Task: estimate the r2SCAN result for Co2In5Zr4 [P2/m, #10].
Answer: volume 20.3 Å³/atom

Task: estimate the HSEsol result for Cu12Nb3SbTe16 [R3m, #160] (non-spin-polarized).
Answer: volume 25.9 Å³/atom

Task: estimate the PBEsol result for B2Nb2Os [P4/mnc, #128].
Answer: volume 11.8 Å³/atom

Task: estimate the HSE06 result for AgCuTe3Ti [C2/m, #12].
Answer: volume 25.1 Å³/atom

Q: What does r2SCAN+rVV10 give for La4IrSe3 [Cmmm]?
A: The volume is 28.3 Å³/atom.

Task: estimate the r2SCAN result for Ba3IrO5 [P4/mmm].
Answer: volume 16.7 Å³/atom

Task: estimate the r2SCAN+rVV10 result for Pt2InS3 [P-3m1].
Answer: volume 18.9 Å³/atom

Q: What does r2SCAN give for Li3Pd [Fm-3m, #225]?
A: The volume is 14.5 Å³/atom.
Experiment gives it a volume of 14.80 Å³/atom (diffraction).

Q: What does r2SCAN+rVV10 give for AlNb5 [Cmmm, #65]?
A: The volume is 17.5 Å³/atom.

Task: estimate the r2SCAN result for Co3Ga2Gd [P6/mmm, #191].
Answer: volume 14.9 Å³/atom

Task: estimate the r2SCANh result for orthorhombic MgGeN2 [Pna21].
Answer: volume 11.6 Å³/atom

Task: estimate the r2SCAN result for La2Se5Zr [Pnma, #62].
Answer: volume 25.2 Å³/atom

Q: What does r2SCAN give for ordered Cu2Sn0.5Ge0.5 [Cmcm, #63]?
A: The volume is 14.4 Å³/atom.

Task: estimate the r2SCAN result for Ga2V4O9 [P-3c1].
Answer: volume 9.9 Å³/atom

Q: What does r2SCAN give for Lu2V2O7 [C2/m]?
A: The volume is 13.8 Å³/atom.

Task: estimate the r2SCAN result for Ga2InIr3 [P4/mmm, #123].
Answer: volume 14.8 Å³/atom